Computed values

Q: What does r²SCAN+SOC give for ZrGe₂ in P2₁/m?
A: The volume is 18.2 Å³ per atom.
Experimentally, ZrGe2 (Cmcm) has a volume of 17.78 Å³/atom (diffraction).

Q: What does r2SCAN give for VRhCoZn in I4̄m2 (at 20 GPa) (remark: without LO-TO splitting)?
A: The highest zone-center phonon is 291 cm⁻¹.

Q: What does r2SCAN give for HgCdC₄N₄S₄ in I4̄?
A: The static dielectric constant is 6.7.

Q: What does TM give for ScIn₂AlN₄ in P2/m?
A: The hole mass (harmonic mean over directions) is 0.459 m_e.

Q: What does r²SCAN0 give for Cd₆SSe₄Te in P3m1?
A: The calculated smallest direct gap is 1.740 eV.

Task: estimate the PBEsol result for Ga₂AlBP₄ in P3m1 (+3% biaxial strain in the (10-10) plane) (remark: without LO-TO splitting).
Answer: highest zone-center phonon 652 cm⁻¹

Task: estimate the HSE06 result for Ni₇Ge in Fm3̄m (+3.6% biaxial strain in the (001) plane) (remark: doubtful; without LO-TO splitting).
Answer: highest zone-center phonon 295 cm⁻¹

Task: estimate the MS-PBEl result for SrHg2In2 in I4/mmm.
Answer: volume 27.3 Å³ per atom